r²SCAN+rVV10 run on Ga2NAs (space group P3m1) (remark: doubtful: it includes the strain energy of another functional's geometry) finished: formation energy per atom = -0.22 eV per atom
HSE03 run on MgZnO2 (space group P-4m2) finished: computed smallest direct gap = 3.456 eV [observed: MgZnO2 (alloy, P63mc): band gap = 4.5 eV (film)]
DFT-PBE run on Nb3CN2 (space group Immm) finished: average DOS within approximately ±0.4 eV of the Fermi level = 0.435 states/eV per atom, energy per atom referenced to the Pmmn atomic arrangement = -14.24 meV atom⁻¹
DFT-PBE run on HfNi12Al3 (space group P4/mmm) finished: mean atomic volume = 11.6 Å3/atom